How well do first-principles methods describe C4H3CuI2N2 (P21/c)?

Volume
- calculated, r²SCAN+rVV10: 15.55 Å³/atom
- experiment: 16.12 Å³/atom (293 K, diffraction)